Computed values

With r2SCANh, we obtain for potassium periodate (#88) a computed band-gap energy of 4.2 eV.
Calculations on potassium hexaboride (#221) with revPBE yield a computed band-gap energy of 0.0 eV.
Calculations on MoO₇TeZn₂ (#4) with revPBE yield a computed band-gap energy of 3.4 eV.
With PBEsol, we obtain for europium(II) tungstate (#88) a computed band-gap energy of 0.1 eV.
Calculations on orthorhombic iodine (#64) with LDA yield a computed band-gap energy of 0.7 eV. Measurements on I (Cmce) find a band gap of 1.3 eV.
With r2SCANh, we obtain for layered perovskite strontium orthotitanate a computed band-gap energy of 3.3 eV. Experiment gives it a band gap of 3.52 eV (powder, 295 K, diffuse reflectance).
With G0W0@r2SCAN, plus r2SCAN's shift by spin-orbit coupling, we obtain for rock-salt lead telluride (#225) (geometry from r2SCAN plus rVV10 nonlocal correlation) a computed band-gap energy of 0.3 eV. When PbTe (Fm-3m) is measured, the band gap is 0.3 eV (298 K).
With r2SCANh, we obtain for Hg7InS6Cl5 (P-1) a computed band-gap energy of 2.5 eV. Measurements on Hg7InS6Cl5 (triclinic) find a band gap of 2.54 eV.
With PBEsol, we obtain for h-terbium indate (remark: 4f levels left out) a computed band-gap energy of 2.1 eV.
With r2SCAN with spin-orbit coupling, we obtain for B3 magnesium sulfide (at the r2SCAN geometry) a computed band-gap energy of 4.1 eV.
Calculations on rutile MnF2 (P42/mnm) with SCAN yield a computed band-gap energy of 2.9 eV. Experimentally, it has a band gap of 9.0 eV (rutile).
Calculations on mercuric sulfate (#31) with r2SCAN+D4 yield a computed band-gap energy of 2.0 eV. When HgSO4 (Pmn21) is measured, the band gap is 4.13 eV (298 K, UV-Vis-NIR transmittance).
With r2SCAN, we obtain for Na2In2GeSe6 (Cc) a computed band-gap energy of 1.9 eV. Experiment gives it a band gap of 2.47 eV (powder, UV-vis-NIR diffuse reflectance).
With r2SCAN0, we obtain for zinc disulfide (#205) (at the r2SCAN geometry) a computed band-gap energy of 3.5 eV. In the lab, it shows a band gap of 2.7 eV.
With PBE0, we obtain for rutile-type iron(II) fluoride a computed band-gap energy of 4.4 eV.
Calculations on rhombohedral bismuth telluride (#166) with AM05 (remark: it relaxed far from the starting structure) yield a computed band-gap energy of 0.9 eV. When it is measured, the band gap is 0.15 eV (tellurobismuthite).
Calculations on BiGeRbS₄ (#14) (geometry from r2SCAN plus rVV10 nonlocal correlation) with r2SCANh yield a computed band-gap energy of 2.6 eV. Experiment gives BiGeRbS4 (monoclinic) a band gap of 2.23 eV.
Calculations on Na2MnGe2Se6 (I4/mcm) with PBEsol yield a computed band-gap energy of 0.9 eV. Measurements on it find an optical gap of 1.93 eV (an indirect gap, at an unstated temperature, by UV-vis-NIR spectroscopy).
Calculations on vacancy-ordered layered perovskite cesium bismuth bromide (geometry from r2SCAN plus rVV10 nonlocal correlation) with r2SCAN0 yield a computed band-gap energy of 4.0 eV. As measured, it has an optical gap of 2.62 eV (powder, absorption edge).
Calculations on β-gallium(III) selenide (at the r2SCAN geometry) with LC-ωPBE yield a computed band-gap energy of 6.7 eV. Experimentally, it has a band gap of 1.98 eV (β, 300 K, electrical).
With r2SCANh, we obtain for Ce2O3 (P-3m1) a computed band-gap energy of 2.1 eV. Experiment gives it a band gap of 2.4 eV.
Calculations on GaS₉SbTb₄ (#41) (at the r2SCAN geometry) with PBEsol-1/2 (remark: 4f levels left out) yield a computed band-gap energy of 3.3 eV. Measurements on it find a band gap of 2.44 eV (orthorhombic).
With PBE0, we obtain for cadmium antimonide (#61) (geometry from r2SCAN plus rVV10 nonlocal correlation) a computed band-gap energy of 1.0 eV. Experiment gives CdSb (Pbca) a band gap of 0.45 eV (298 K).
Calculations on half-Heusler HoNiSb with LDA (remark: 4f levels left out) yield a computed band-gap energy of 0.3 eV. In the lab, HoNiSb (F-43m) shows a band gap of 0.15 eV (thermal activation gap).